LuIn2BiTe4 (lutetium indium bismuth telluride) (P2/m, no. 10) by r²SCAN → computed band gap 0.00 eV
CuTi2Sb3 (copper titanium antimonide) (P-4m2, no. 115) by r²SCAN → computed band gap 0.00 eV
intermetallic Cu4Al (P2_13, no. 198) by LAK → computed band gap 0.00 eV
Sn2CrTe2F2 (P-4m2, no. 115) by HSE06 (remark: not the ground state) → computed band gap 0.00 eV
Ga2S2Te (Immm, no. 71) by LDA → computed band gap 0.00 eV
Sr3MoO6 (strontium molybdenum oxide) (P2_1/c, no. 14) by DD-r2SCANH → computed band gap 4.41 eV
C20H8Cl4N2 (P21/c) by HSE06+D3(BJ) → computed band gap 0.94 eV
Ba2CuO2F2 (I4/mmm), at 2 GPa by HSE06 → computed band gap 0.00 eV
C4H20Cl6Ir2O6 (P-1, no. 2), -3% uniaxial strain along [100] by HSE06+D3 → computed band gap 3.70 eV
intermetallic MnMoIr6 (P-6m2, no. 187), spins parallel by LDA → computed band gap 0.00 eV
SnSTe (Aem2, no. 39) by LDA → computed band gap 0.00 eV
HgBe2S2Te (P3m1, no. 156) by HSE06 → computed band gap 0.00 eV
Sn6H18F2N2Pd (C2/m, no. 12) by HSE06 → computed band gap 3.57 eV
C2N2S3 (Pnma, no. 62), on the lattice of C2N2Se3 by evGW@r2SCAN → computed band gap 5.96 eV
HfNi4S4 (I-42m), +1% biaxial strain in the (110) plane by PBEsol+DMFT → computed band gap 0.00 eV
PbSnTe2 (Amm2) by LDA → computed band gap 0.16 eV
Ca3Cu2O4Cl2 (I4/mmm) by WC → computed band gap 0.00 eV [lab value: band gap 1.4 eV (single crystal, 77 K, scanning tunnelling spectroscopy)]
La2Cu2O5 (lanthanum copper oxide) (Pbam, no. 55), -1.2% biaxial strain in the (001) plane by HSE06 → computed band gap 0.00 eV
TaNbWMo (P4222) by HSE12s → computed band gap 0.00 eV
Li4CuCl5 (lithium copper chloride) (R3m, no. 160) by HSE06 → computed band gap 3.69 eV
CaLaPt2Ni6B2 (P6/mmm, no. 191), +2% biaxial strain in the (0001) plane, other dimensions held by PBEsol → computed band gap 0.00 eV
intermetallic Pt7Cu (Fm-3m, no. 225), at 5 GPa by HSE06 → computed band gap 0.00 eV
cubic hafnium(IV) nitride, -3% biaxial strain in the (110) plane by r²SCAN → computed band gap 1.34 eV [lab value: unstrained Hf3N4 (cubic (c-Hf3N4), I-43d): band gap 1.8 eV]
Ce2Ir3PdSi4 (cerium iridium palladium silicide) (P-4m2, no. 115) by PBEsol+U → computed band gap 0.00 eV
C16H8Br2N2O2 (P2_1/c, no. 14) by r2SCAN+D3(BJ) → computed band gap 1.02 eV [lab value: C16H8Br2N2O2 (P21/c): optical gap 1.7 eV (film, UV-vis absorption edge)]
intermetallic PdNi5 (C2/m, no. 12), no spin by PBEsol → computed band gap 0.00 eV
BaZrN2 (barium zirconium nitride) (P4/nmm, no. 129), +3% uniaxial strain along [001], other dimensions held by DSH → computed band gap 2.45 eV [lab value: unstrained BaZrN2 (P4/nmm): band gap 1.97 eV (polycrystal, optical absorption edge)]
B4NP2As (Pm, no. 6) by GAM → computed band gap 0.46 eV
silicon dioxide (SiO2) (P2_1/c, no. 14), -2.25% biaxial strain in the (100) plane by DD-RSH-CAM → computed band gap 10.95 eV [lab value: unstrained SiO2 (α-quartz, P3121): band gap 8.9 eV]
Ta5VPtSb (tantalum vanadium platinum antimonide) (Pmm2, no. 25) by HSE06 → computed band gap 0.00 eV
Fe6Si (iron silicide) (R-3m, no. 166) by r²SCAN → computed band gap 0.00 eV
intermetallic PtCo4 (I4/m, no. 87) by PBEsol+DMFT → computed band gap 0.00 eV